DFT results

Crystal & Space group & Case & experimental value & Theory & Remark & Total magnetic moment per atom [Bohr magnetons per atom] \\
\hline
Li2CoSnS4 & No. 121 & - & - & AM05 & - & 0.4 \\
orthorhombic CuGeO3 & Pmma & +1% biaxial strain in the (001) plane & - & vdW-DF2 & not the ground state & 0.0 \\
Sr3FeNb2O9 & No. 164 & - & - & r2SCAN & - & 0.3 \\
PtNi & No. 166 & +1% (11-20) biaxial strain, out-of-plane dimension fixed & unstrained Ni0.5Pt0.5 (alloy, Fm-3m): saturation moment per atom 0.22 μB (average moment per atom) & PBEsol & - & 0.5 \\
FeRh2In & No. 123 & uniaxial strain ∥ [100]: -3% & - & r²SCAN+rVV10 & - & 1.1 \\
HfVSe4 & No. 10 & - & - & PBEsol & - & 0.2 \\
NaTlFe2Se4 & No. 5 & in the unit cell of NaTlFe2S4 & - & r2SCAN & doubtful: it relaxed to a cell whose proportions differ from the given one's by over 8% & 0.0 \\
TlMnF6 & No. 148 & in the unit cell of TlCoF6 & - & PBEsol+U & doubtful: the result may owe much to the strain of another method's geometry & 0.3 \\
Ba3CoO6 & No. 12 & - & - & LDA & - & 0.3 \\
VInSbF6 & No. 143 & +2% (0001) biaxial strain, out-of-plane dimension fixed & - & HSE12s & - & 0.3 \\
Rh2NiCu4 & I4/mmm & on the lattice of Rh2NiZn4 & - & PBEsol & - & 0.2 \\
BaCrNiAs2 & No. 119 & (100) plane strained biaxially by +3.6% & - & r2SCAN & doubtful & 0.4 \\
B2 ZnMn & - & - & - & HSE06 & - & 2.1 \\
MnIn & No. 221 & - & - & PBEsol & not the ground state & 0.0 \\
MnTiF6 & R-3 & - & - & PBEsol & - & 0.6 \\
Co2AlSi & Immm & - & - & PBEsol & - & 0.3 \\
MnSe2 (manganese diselenide) & No. 194 & in the unit cell of VSe2 & MnSe2 (P-3m1): saturation moment per atom 1.3 μB (monolayer, film, approximate, MBE-grown on GaSe-seeded GaAs) & r²SCAN+SOC & - & 1.0 \\
SrCuCl4 & No. 140 & - & - & revTPSS & not the ground state & 0.2 \\
FeIr2Rh & I-4m2 & at 2 GPa & - & PBEsol & - & 0.7 \\
NiCoS2 & No. 115 & uniaxial strain ∥ [100]: +0.5% & - & HSE06 & - & 0.2 \\
Ca2Rh3 & No. 71 & - & - & r²SCAN+rVV10 & - & 0.3 \\
Hf2Zr2VMoNi2 & No. 107 & - & - & r2SCAN & - & 0.3 \\
Ta3Mn2Fe & No. 123 & in the unit cell of V3Mn2Fe & - & r2SCAN & - & 0.1 \\
RuNi7 & No. 225 & - & - & PBEsol & - & 0.5 \\
CoNi3Mn2 & No. 10 & - & - & PBEsol & not the ground state & 1.3 \\
TiNbCoSi2 & No. 119 & at 5 GPa & - & LDA & - & 0.3 \\
HfOsCoGa & No. 216 & in the unit cell of HfFeCoGa & - & r2SCAN & - & 0.0 \\
RuAg3 & P-6m2 & on the lattice of RuRh3 & - & r2SCAN & doubtful & 0.3 \\
LuCoC & No. 131 & - & - & BEEF-vdW & - & 0.2 \\
ordered MgMnSi0.25Ge0.75 & No. 107 & - & - & r2SCAN & - & 1.2 \\
L10 NiFe & P4/mmm & - & Fe0.5Ni0.5 (alloy, Fm-3m): saturation moment per atom 1.65 μB (magnetisation) & TPSS & - & 1.6 \\
CsLiMnTe2 & No. 119 & (001) plane strained biaxially by +1.6% & - & MS-B86bl & not the ground state & 1.0 \\